DFT results

Crystal  Space group  Case  Functional  Remark  Result  experiment
indium gallium nitride In4GaN5  I-4  -  DFT (PBEsol)  -  single-crystal elastic constant C44 89.74 GPa; νH 0.317; calculated Vickers hardness (empirical relation) 9.085 GPa; speed of sound (longitudinal, polycrystalline) 5.734 km/s; isotropic aggregate VS 2.969 km/s; elastic-constant Debye temperature TD 405.1 K  -
MnGeO2  Cmc21  +2% biaxial strain in the (010) plane, other dimensions held  HSE06 hybrid DFT  -  calculated min. direct gap 2.687 eV; maximum atom-resolved spin moment 4.486 μ_B  -
barium manganese germanide BaMn2Ge2  I4/mmm  spins ferromagnetic  PBEsol+SOC  -  DOS near EF (about ±0.4 eV) 0.660 states/eV per atom; maximum atom-resolved spin moment 2.283 μ_B; maximum absolute local orbital moment 0.019 μ_B  BaMn2Ge2 (I4/mmm): ordered moment = 3.6 μB (for Mn, 2 K, neutron diffraction)
Nb2MoIr3Co6 intermetallic  Pmmm  +1.2% biaxial strain in the (001) plane  DFT (PBEsol)  -  a 3.732 Å; cell parameter along the b axis 3.739 Å; c-axis lattice parameter 10.94 Å; density ρ 13.19 g/cm³; average nearest-neighbour interatomic distance 2.575 Å; minimum distance from Nb to its nearest neighbors 2.525 Å  -
tin zinc telluride Sn4ZnTe5  I4/mmm  -  r2SCAN meta-GGA  -  formation energy -0.23 eV/atom  -
PdCu5Sn2 intermetallic  Pmm2  -  SevenNet-l3i5 (machine-learned potential)  -  min. optical phonon freq. at Γ (imag. as negative) 71.13 cm^-1  -
Y3CoC4  C2/m  -  DFT (PBEsol)  -  average volume per atom 14.0 Å3/atom  -
YIrAl intermetallic  P-62m  on the lattice of UIrAl  DFT (PBEsol)  -  average nearest-neighbour interatomic distance 2.690 Å; average nearest-neighbor distance at the 15-coordinate Y site 3.168 Å  -
HfSn4S8Se2  C2/m  -  r2SCAN+D3(BJ)  -  average nearest-neighbor distance at the 6-coordinate Hf site 2.597 Å  -
rubidium magnesium phosphide RbMgP  P4/nmm  -  DFT (PBEsol)  -  average volume per atom 26.2 Å3/atom  -
barium strontium cobalt oxide BaSrCo4O8  P-31m  -  HSE06 hybrid DFT  not the ground state; doubtful: the run may have ended in a false, metastable or unconverged electronic or spin state  magnetization M 0.57 μ_B/atom  -
Zr6MnSn2  P-62m  -  PET-OMat-S (machine-learned potential)  -  polycrystalline shear modulus in the Voigt-Reuss-Hill approximation 49.65 GPa; Hill-averaged Young's modulus 128.3 GPa; single-crystal elastic constant C11 170.0 GPa; single-crystal elastic constant C12 71.49 GPa; single-crystal elastic constant C13 79.53 GPa; single-crystal elastic constant C33 129.5 GPa  -
C2H12F6N6Ti  C2/m  at 2 GPa  v2-sregTM  -  calculated min. direct gap 2.766 eV  -
C10H9IN2O  P-1  -  MS-B86bl  doubtful  CBM effective mass 3.28 m_0  -
cadmium lead zinc oxide CdPb2ZnO4  Imm2  -  r2SCAN meta-GGA  -  a 5.765 Å; cell parameter along the b axis 5.802 Å; c-axis lattice parameter 9.101 Å; density ρ 7.159 g/cm³; average nearest-neighbour interatomic distance 2.125 Å; minimum distance from Pb to its nearest neighbors 2.316 Å  -
β′-TaRu  -  -  SCAN  -  average volume per atom 15.5 Å3/atom  volume = 15.37 Å³/atom (diffraction)